Computed values

compound	space group	case	method	remark	calculated band gap [eV]	expt.
LaTiPt2Ge2	P-3m1	-	GGA-PBEsol	-	0.0	-
N	P21	at 4 GPa	r²SCAN	-	6.7	N2 (Pa-3): optical gap = 8.5 eV (film, 6 K, VUV absorption)
SrMoPO2	P4/mmm	at 8 GPa	r²SCAN	-	0.0	-
CuSnNS	R-3m	-	GGA-PBEsol	-	0.0	-
NaLiGe2Cl6	R3	-	DD-RSH-CAM	-	5.1	-
orthorhombic AlAs₃Ga₃P	Pmm2	+3% uniaxial strain along [100], other dimensions held	HSE06	-	1.7	-
monoclinic Li₃Nb₂S₁₁	C2/c	-	HSE06	-	2.0	-
tetragonal Co₃Ni₂	P4/mmm	+2.25% biaxial strain in the (110) plane, other dimensions held	HSE06	-	0.0	-
tetragonal BeGeTe₄Tl₂	I-42m	I-42m order with 100% unlike pairs	vdW-DF2	-	0.5	-
KAlSiO4	I-4	-	r2SCAN0	-	7.4	-
Y3CuSe6	P-1	+3% uniaxial strain along [001], other dimensions held	HISS	doubtful	0.4	-
CO2	P42/mnm	at 2 GPa	HSE06+D3	-	8.4	-
thiourea (thiocarbamide) phase VI	-	at 1.5 GPa	r2SCAN+D3(BJ)	-	3.5	-
monoclinic Pb₅Se₆Zn	C2/m	+3% uniaxial strain along [001]	HSE12	-	1.2	-
hexagonal ordered GaTe₀.₅S₀.₅	P-6m2	P3m1 order with 0% unlike pairs	HSE06+D3	doubtful: a label or description may not fit the structure that was computed	1.2	-
trigonal Bi₂O₆Sr	P-31m	+1% uniaxial strain along [11-20]	DD-r2SCANH	-	3.4	unstrained Bi2O6Sr (P-31m): optical gap = 2.0 eV (diffuse reflectance)
In2AsB2P5	I-4m2	-	HISS+SOC	-	0.0	-
YCoIr4	Cmmm	at 2.5 GPa	r²SCAN	-	0.0	-
tetragonal Ag₃AuIn₈	P422	-	HSE06	-	0.0	-
ScOBr	C2/m	on the lattice of ScOI	HSE06+D3(BJ)	-	4.7	-
C25H20BrNO3	P1	-	LDA	-	2.9	-
rhombohedral S₆Sn₂V	R-3	on the lattice of NbSn2S6	HSE06	-	0.0	-
monoclinic AsFO	P2₁	started as P1	vdW-DF3-opt2	-	3.7	-
rhombohedral H₆PdSr	R-3m	on the lattice of SrNiH6	HSE06	-	2.5	-
tetragonal Ba₂O₄Ta	I4/mmm	-	HSE12s	-	0.0	-
monoclinic N₃NbPb₂	C2/c	-	PBEsol+DMFT	-	1.8	-
monoclinic ordered Hf₀.₈Zr₀.₂S₂	C2/m	+3% shear strain between [010] and [001]	B3PW91	-	2.1	-
monoclinic C₁₀H₄N₄S₄	P2₁/c	at 4 GPa	PBEsol+D3(BJ)	-	1.5	C10H4N4S4 (P21/c) at ambient pressure: optical gap = 2.61 eV (powder, diffuse reflectance)
triclinic C₁₈H₁₂N₄	P-1	at 1.5 GPa	PBEsol+D3(BJ)	-	1.4	-
orthorhombic NiRuSi₃V	Pmm2	-	rev-vdW-DF2	-	0.0	-
beta-acetonitrile (ethanenitrile)	Cmc2₁	+4.5% uniaxial strain along [010]	rVV10	-	6.1	-
NbAg2	P6/mmm	-	r²SCAN	-	0.0	-